Crystal & Symmetry & System & Theory & Remark & Result & expt. \\
\hline
La2KF7 & Cmmm & - & PBEsol & doubtful & orientationally averaged effective hole mass (harmonic average) 1.801 m0 & - \\
LuSr2AsO6 & C2/m & - & r2SCAN & doubtful & orientationally averaged effective hole mass (harmonic average) 2.152 m0 & - \\
Zr2CaTeO8 & Cmmm & (001)-plane biaxial strain: +3% & r²SCAN+rVV10 & - & theoretical min. direct gap 2.891 eV & - \\
HgMgTe2 & P3m1 & pressure: 4 GPa & PBEsol & without LO-TO splitting & highest Γ-point phonon frequency 281 cm⁻¹ & - \\
Sn5Si7 & Cm & pressure: 3 GPa & r2SCAN & - & atomic volume 26.1 A^3/atom & - \\
HfHgCl6 & R-3 & - & PBEsol & - & theoretical min. direct gap 2.146 eV & - \\
AgKRbP & P21/m & - & PBEsol & doubtful & average electronic part of the relative permittivity 6.661; mean long-wavelength refractive index 2.581 & - \\
Al4Ga2AsSb5 & P3m1 & - & PET-OMat-S (machine-learned potential) & - & formation energy per atom -0.18 eV/atom & - \\
AuFe4Zr & F-43m & -1.5% (001) biaxial strain, out-of-plane dimension fixed & r2SCAN & - & mean nearest-neighbour distance 2.560 angstrom; shortest Au nearest-neighbour distance 2.854 angstrom; distance from gold to the furthest atom in its first coordination sphere 2.990 angstrom & - \\
ZnCaBaSb2 & Cmc21 & in the BaCaZnBi2 lattice & HSE06 & - & theoretical band gap Eg 0.59 eV & - \\
Ru6YP4 & P-6m2 & - & LAK & - & DOS near EF (about ±0.4 eV) 0.437 states/eV per atom & - \\
PdAlO2 & R-3m & - & SevenNet-0 (machine-learned potential) & - & atomic volume 10.8 A^3/atom & - \\
ZrSi2-type hafnium digermanide & - & (010)-plane biaxial strain: -3% & vdW-DF3-opt1 & - & atomic volume 16.9 A^3/atom & unstrained HfGe2 (Cmcm): volume 18.03 Å³/atom (diffraction) \\
MoTa2Ti & P4/mmm & - & WC & - & theoretical band gap Eg 0.00 eV & - \\
Mg4SeTe3 & R3m & - & r2SCAN & - & static k value 7.3 & - \\
In2SeCl4 & I4/mmm & - & PBEsol & - & atomic volume 29.3 A^3/atom & - \\
InLaN & P4/nmm & - & HSE06 & - & wavenumber of the lowest-lying optical phonon at the Brillouin zone centre (negative if imaginary) 20.85 cm⁻¹ & - \\
Al5Cu & I4/mcm & - & r²SCAN+SOC & - & atomic volume 16.1 A^3/atom & - \\
antiperovskite PbSr3O & Pm-3m & - & r2SCAN & - & wavenumber of the lowest-lying optical phonon at the Brillouin zone centre (negative if imaginary) 71.91 cm⁻¹ & - \\
1T-titanium disulphide & P-3m1 & under +3.6% shear between [1-100] and [11-20] & LDA & - & DOS near EF (about ±0.2 eV) 0.188 states/eV per atom; mean magnitude of the group velocity on the Fermi surface 2.917 10⁵ m/s; strain energy per atom 4.430 meV atom⁻¹; shearing stress (τ) 2.275 GPa & - \\
Pd2Ta & Immm & -2.25% (100) biaxial strain, out-of-plane dimension fixed & HSE06 & - & DOS near EF (about ±0.2 eV) 0.423 states/eV per atom; mean magnitude of the group velocity on the Fermi surface 6.128 10⁵ m/s; strain energy per atom 26.55 meV atom⁻¹; mean in-plane stress (negative in compression) -13.04 GPa & - \\
Sn3Si2Ge4C3 & Cm & - & r2SCAN & - & formation energy per atom 0.38 eV/atom & - \\
Cu2AgAu & I4/mmm & - & MVS & - & DOS near EF (about ±0.2 eV) 0.273 states/eV per atom; mean magnitude of the group velocity on the Fermi surface 11.99 10⁵ m/s & - \\
LiK2Sb & F-43m & - & DD-RSH-CAM & - & theoretical band gap Eg 1.69 eV & - \\